First-principles data

formula & space group & system & observed & theory & remark & result \\
\hline
tetragonal Ni2Au & I4/mmm & - & - & HSE12 & doubtful: it relaxed to a cell whose proportions differ from the given one's by over 8% & electronic DOS in a window of about ±0.2 eV centered on the Fermi energy 0.364 states/eV per atom; spin polarization near the Fermi level -53.67 %; highest spin magnetic moment among all atomic sites 1.122 μ_B \\
orthorhombic ordered Sn0.5Ge0.5S0.5Te0.5 & Pmn2_1 & - & - & LDA & - & formation energy from the elements -0.25 eV atom⁻¹ \\
Pb3SnS4 & R-3m & +1.2% biaxial strain in the (0001) plane & - & LDA & - & ΔE vs. the undeformed cell 2.018 meV per atom; avg. in-plane stress (+ = tension) 1.097 GPa \\
3R-MoSe2 & R3m & - & MoSe2 (3-layer polytype, R3m): optical gap 1.4 eV (nanostructure, 2 layers, 4 K, photoluminescence) & HSE06+D3(BJ) & - & theoretical electronic band gap 1.40 eV \\